Simulation summary

- β-quartz SiO2, ε_biax = +4.5% in the (0001) plane, all other strains zero: rigid-ion Morse (force field) (remark: without LO-TO splitting) top zone-centre optical mode 952 cm-1 [observed: unstrained SiO2 (P42/mnm): highest zone-centre phonon = 966.2 cm⁻¹ (Raman)]
- PtNiSi4 in R-3m: GGA-PBEsol average volume per atom 14.6 Å³ per atom
- In8Te3Se3S2 in P3m1, uniaxial [1-100] strain of +2.4%, laterally clamped: HSE06@PBE (remark: doubtful: the gap is so narrow that the bands may be crossed or inverted) calculated energy band gap 0.07 eV
- ScGaBN3 in P-3m1: GGA-PBE hole effective mass (harmonic mean over directions) 1.073 m_0
- ZrCo3B2 in P6/mmm, -1% axial strain in the [11-20] direction: r²SCAN lowest q = 0 optical phonon frequency ν_opt (minus sign if imaginary) 142.1 cm-1
- ZrTa2Nb2N5 in R-3m: r²SCAN (remark: doubtful: it includes the strain energy of another functional's geometry) formation energy per atom -1.19 eV per atom
- ScInN2 in P3m1: GGA-PBEsol (remark: without LO-TO splitting) top zone-centre optical mode 560 cm-1
- Ti4Fe2CN in P-3m1: r²SCAN electronic density of states near the Fermi level (within about 0.2 eV) 0.528 states/eV per atom, near-E_F spin polarization -1.90 %, largest on-site spin moment 1.893 μB
- KNbO3 in Amm2: GGA-PBE formation energy per atom -2.56 eV per atom [observed: formation enthalpy = -1336 kJ/mol (orthorhombic perovskite, powder, 298 K, oxide melt solution calorimetry with thermochemical cycle)]
- Si3C5 in P-43m, -1.5% biaxial strain in the (001) plane: GFN1-xTB (tight binding) total energy per atom referenced to zero strain 6.232 meV atom⁻¹, average in-plane stress (tensile positive) -6.987 GPa
- Bi2Te3 in Pnma: PBE+D3(BJ) average volume per atom 33.2 Å³ per atom [observed: Bi2Te3 (R-3m): volume = 33.87 Å³/atom (diffraction)]
- PtFe5 in P-3m1: r²SCAN net magnetic moment μ 2.38 Bohr magnetons per atom
- Ti3MoSi8 in C222: GGA-PBEsol electronic density of states near the Fermi level (within about 0.4 eV) 0.320 states/eV per atom
- HfCu2Al in P4mm, in the TiCu2Al lattice: GGA-PBE lowest q = 0 optical phonon frequency ν_opt (minus sign if imaginary) 133.6 cm-1
- NbOBrI, two-dimensional (2D) nanosheet, strained +1.5% along both in-plane axes: GGA-PBE mean nearest-neighbour (NN) spacing 2.276 Å, vertical height h between the lowest and highest atoms 4.561 Å
- AuScTe2 in P-3m1: r2SCAN+rVV10 average volume per atom 25.6 Å³ per atom